In the lab, InMoO6Sb (orthorhombic layered van der Waals oxide, P21212) shows a band gap of 2.9 eV (powder, UV-vis-NIR diffuse reflectance). We ran DFT-HSE06 on tetragonal InMoO6Sb (P4_2nm) and found that its calculated minimum direct energy gap is 2.03 eV. When rhombohedral As2BaPa (R-3m) is calculated with DFT-HSE06, the calculated minimum direct energy gap is 0.47 eV. When monoclinic O7P2V (P2_1/c) is calculated with DFT-HSE06, the calculated minimum direct energy gap is 2.97 eV. We ran DFT-HSE06 on monoclinic C17H12N2O3 (Cc) and found that its calculated minimum direct energy gap is 3.00 eV and its bandgap calculated with spin–orbit coupling (SOC) is 2.98 eV.